According to PET-OMat-S (machine-learned potential), Mg2Si (Fm-3m) has a volume of 21.5 Å³ per atom. Measurements on it find a volume of 21.34 Å³/atom (diffraction). According to r²SCAN+D3(BJ)-ATM, N substituting for O (next to 2 Ir and 1 Ru) in RuIrO4 (Cmmm) (1 in 16) has a density of states within about 0.4 eV of the Fermi level of 0.445 states/eV per atom. At the BEEF-vdW level, a (100)-oriented surface of NbW2Mo4 (Fmmm) (7.9 Å slab) shows a work function of 4.31 eV. According to HISS, the (001) surface of CuBiO3 (P21/c) (12.6 Å film) has a computed smallest direct gap of 2.520 eV.